Calculated properties

cubic BeTe (F-43m, No. 216) by r2SCAN+D3 => cell length a 5.623 Å [measured: a = 5.59 Å (zincblende)]
orthorhombic CsCuS3Zr (Cmcm, No. 63) by vdW-DF-cx => cell length a 3.744 Å, b lattice parameter 15.211 Å, c-axis length 9.747 Å [measured: a = 3.781 Å (single crystal, 293 K, single-crystal X-ray diffraction, on the paper's own axes)]